First-principles data

r²SCAN run on Ba4IrAg3 [Pm] finished: volume = 33.5 Å³ per atom
r2SCAN+U run on Sc2CrVO6 [R3, no. 146] finished: volume = 10.7 Å³ per atom
r²SCAN run on SrB2O4 [Pbcn, no. 60] finished: volume = 12.3 Å³ per atom [experimental value: volume = 12.26 Å³/atom (293 K, diffraction)]
r²SCAN run on CaVRh2 [P4/mmm, no. 123] finished: volume = 16.6 Å³ per atom
r2SCAN+rVV10 run on C10H2F4O2S [P-1] finished: volume = 11.3 Å³ per atom [experimental value: volume = 11.88 Å³/atom (120 K, diffraction)]
r²SCAN run on AgMgSn2Se4 [P2/m, no. 10] finished: volume = 23.6 Å³ per atom
r2SCAN+U run on LiCa2PuO6 [P2_1/c, no. 14] finished: volume = 12.6 Å³ per atom
r²SCAN run on HfNi3Ga2 [P6_3/mmc, no. 194] finished: volume = 13.4 Å³ per atom
r2SCAN+rVV10 run on CdGa2Po4 [I-4, no. 82] finished: volume = 34.6 Å³ per atom
r²SCAN run on RbMgH3 [R-3m, no. 166] finished: volume = 15.1 Å³ per atom
r²SCAN run on Tl4PuO5 [I4/m, no. 87] finished: volume = 19.2 Å³ per atom
r2SCAN+U run on K2PuSnBr8 [P2/m, no. 10] finished: volume = 37.8 Å³ per atom